Simulation summary

- Zr$_{2}$Rh$_{2}$Au (No. 127): HSE06 calculated band gap 0.00 eV
- Pb$_{8}$S$_{3}$SeTe$_{4}$ (No. 166), neutral vacancy on the Pb sublattice (next to 3 S and 3 Te), 32-atom supercell, elemental reference states: PBEsol energy of formation 2.19 eV
- MnAuCuAl (F-43m), neutral Al vacancy, 32-atom cell, from the pure elements: r2SCAN energy of formation 1.89 eV
- Ga$_{3}$Al$_{2}$InSb$_{3}$As$_{3}$ (No. 1): LDA (remark: doubtful: it includes the strain energy of another functional's geometry) enthalpy of mixing ΔH$_{mix}$ from the Pmm2 end members GaInSbAs and GaAlSbAs 0.876 meV atom⁻¹
- Fe$_{6}$Mn$_{2}$Co (No. 148): PET-OMat-S (machine-learned potential) bulk modulus 165 GPa
- Sn (No. 194), (0001) surface, H-terminated 22.7 Å slab: WC calculated band gap 0.00 eV [measured: bulk Sn (Fd-3m): band gap = 0 eV (at an unstated temperature)]
- AuBiTe$_{3}$ (No. 36): r2SCAN average electron effective mass 0.28 m_e
- Rh5Ge3 (Pbam): r2SCAN+D3(BJ)-ATM density of states within about 0.4 eV of the Fermi energy 0.505 states/eV per atom